Crystal	Space group	System	Method	Remark	Result	observed
strontium calcium lead telluride Sr₂CaPbTe₄	P2/m	-	optPBE-vdW	-	cell volume per atom 36 Å³ per atom	-
intermetallic BaAu₂	P6/mmm	-	r²SCAN	-	E_f -0.8 eV atom⁻¹	-
intermetallic Ta₃Au	Cmmm	-	EAM (force field)	doubtful: it relaxed to a cell whose proportions differ from the given one's by over 8%	cell volume per atom 18 Å³ per atom	Ta3Au (Pm-3n): volume = 17.78 Å³/atom (diffraction)
titanium tantalum niobium carbide TiTa₂NbC₄	P4/mmm	-	r2SCAN+rVV10	doubtful	DOS near E_F (about ±0.2 eV) 0.331 states/eV per atom	-
lanthanum zinc silicide La₂ZnSi	Fm-3m	at the lattice parameters of La₂AgSi	BLYP	-	DOS near E_F (about ±0.2 eV) 0.789 states/eV per atom; mean Fermi speed 3.485 10⁵ m/s	-
cadmium mercury zinc selenide CdHg₂Zn₂Se₅	I-4m2	(001) in-plane biaxial strain of +2%	r²SCAN	-	lattice parameter a 4.277 Å; c lattice constant 29.33 Å; density ρ 6.431 g/cc; mean nearest-neighbour distance 2.575 Å; shortest center-to-vertex distance in the Hg coordination polyhedron 2.670 Å; longest Hg–X distance (X = first-shell neighbor) 2.671 Å	-
Li₉NTe₃	Pm-3m	-	PET-OMat-S (machine-learned potential)	-	aggregate compressional wave velocity V_P 4.287 km/s; S-wave velocity of the polycrystalline material 2.588 km/s; θ_D from the mean sound velocity 328.9 K	-
intermetallic Ni₃Ag	Pm-3m	-	TPSS	-	total magnetic moment per atom 0.4 μB/atom	-
Ta₃Zr₃CN₂	P3m1	-	BLYP	-	DOS near E_F (about ±0.2 eV) 0.599 states/eV per atom	-
Ga₄Al₃PAs₆	R3m	+1.5% axial strain in the [0001] direction	HSE06	-	cell volume per atom 23 Å³ per atom	-
K2Na2SeTe	P4mm	-	PBEsol	without LO-TO splitting	top zone-centre optical mode 197 1/cm	-
MgBeGe₂As₄	I-4	-	SCAN0	-	computed bandgap energy 2.0 eV	-
barium platinum antimonide BaPtSb	P-6m2	-	PBEsol	-	room-temperature resistivity 55 micro-ohm cm	-
B2 RhMn	-	-	AM05	-	total magnetic moment per atom 2.0 μB/atom	-
intermetallic Ti₄TaV₃Mn₂	Amm2	+3% axial strain in the [100] direction	r²SCAN	-	lowest Γ-point phonon frequency excluding acoustic modes (imaginary reported as negative) 78.39 1/cm	-
intermetallic Fe₄Pt₄AlGa	P2/m	-	PBEsol+DMFT	-	largest screened d-shell local moment in the paramagnetic phase 2.273 μB; max. instantaneous d moment 2.611 μB	-